Calculations on Nb3MoTe6OF23 (P1) with r2SCAN yield an electronic permittivity by r2SCAN of 3.30.
With r2SCAN, we obtain for monoclinic SrCa$_2$GeS$_4$ (Cm) an electronic permittivity by r2SCAN of 5.69.
Calculations on tetragonal CaSiN$_2$ (I-42d) with r2SCAN yield an electronic permittivity by r2SCAN of 4.64.
Calculations on orthorhombic BeZn$_2$Si$_3$As$_6$ (Pna2$_1$) with r2SCAN yield an electronic permittivity by r2SCAN of 10.31.
Calculations on Li2SrSn2Te4 (R-3m) with r2SCAN yield an electronic permittivity by r2SCAN of 9.95.
With r2SCAN, we obtain for triclinic HgZnIn$_2$Ga$_2$Sn$_2$As$_2$P$_6$ (P1) an electronic permittivity by r2SCAN of 11.40.
With r2SCAN, we obtain for zincblende InAs an electronic permittivity by r2SCAN of 13.79. In experiments on it, the electronic permittivity is 11.8 (cubic).
Calculations on orthorhombic Cs$_3$SbO$_4$ (Pmmn) with r2SCAN yield an electronic permittivity by r2SCAN of 2.91.
With r2SCAN, we obtain for tetragonal Cu$_2$WTe$_4$ (I-42m) an electronic permittivity by r2SCAN of 10.55.
With r2SCAN, we obtain for CdZnIn4Se4S4 (Pm) an electronic permittivity by r2SCAN of 6.64.
With r2SCAN, we obtain for hexagonal perovskite Ba$_5$Ta$_4$O$_{15}$ an electronic permittivity by r2SCAN of 4.40.
Calculations on orthorhombic Ru$_3$SeS$_5$ (P2$_1$2$_1$2$_1$) with r2SCAN yield an electronic permittivity by r2SCAN of 14.81.
With r2SCAN, we obtain for monoclinic CuHgSi$_3$P$_5$ (C2) an electronic permittivity by r2SCAN of 12.46.
Calculations on triclinic K$_2$BiS$_2$ (P-1) with r2SCAN yield an electronic permittivity by r2SCAN of 4.37.
Calculations on Ti3Cu4Sn4 (I-42m) with r2SCAN yield an electronic permittivity by r2SCAN of 30.83.
Calculations on monoclinic Cu$_5$AuGa$_2$Al$_4$O$_{12}$ (P2/m) with r2SCAN yield an electronic permittivity by r2SCAN of 5.64.
With r2SCAN, we obtain for monoclinic BeGe$_{20}$Si$_{10}$N$_{40}$ (Pm) an electronic permittivity by r2SCAN of 4.64.
Calculations on monoclinic Mg$_3$Se$_2$S (Cc) with r2SCAN yield an electronic permittivity by r2SCAN of 4.10.
With r2SCAN, we obtain for K3BaSrBi3S8 (R-3m) an electronic permittivity by r2SCAN of 6.13.
With r2SCAN, we obtain for tetragonal Ba$_3$SrAg$_8$Si$_4$S$_{16}$ (P-42m) an electronic permittivity by r2SCAN of 5.75.
Calculations on Sr11Ge4N6 (P4/nbm) with r2SCAN yield an electronic permittivity by r2SCAN of 10.80.
With r2SCAN, we obtain for Cd2InGaGe2N6 (Pna21) an electronic permittivity by r2SCAN of 6.27.
Calculations on orthorhombic Mg$_2$CdSeS$_2$ (Cmc2$_1$) with r2SCAN yield an electronic permittivity by r2SCAN of 4.45.
With r2SCAN, we obtain for tetragonal MgZnTe$_2$ (I-42d) an electronic permittivity by r2SCAN of 6.21.
Calculations on rhombohedral GaAlO$_3$ (R-3) with r2SCAN yield an electronic permittivity by r2SCAN of 3.50.
With r2SCAN, we obtain for orthorhombic GeS (Ama2) an electronic permittivity by r2SCAN of 10.33. As measured, GeS (Pnma) has an electronic permittivity of 14.8 (along c).
Calculations on LiWAsO6 (P42nm) with r2SCAN yield an electronic permittivity by r2SCAN of 4.99.
With r2SCAN, we obtain for monoclinic TlLuW$_2$O$_8$ (C2/c) an electronic permittivity by r2SCAN of 4.84.
Calculations on trigonal BaYHO$_2$ (P3$_2$21) with r2SCAN yield an electronic permittivity by r2SCAN of 4.01.
With r2SCAN, we obtain for hexagonal PF$_5$ (P6$_3$/mmc) an electronic permittivity by r2SCAN of 1.81.
Calculations on tetragonal Mg$_3$BN$_3$ (P4/mmm) with r2SCAN yield an electronic permittivity by r2SCAN of 4.65.
Calculations on SnTe (P63mc) with r2SCAN yield an electronic permittivity by r2SCAN of 18.65. Experiment gives SnTe (Fm-3m) an electronic permittivity of 45.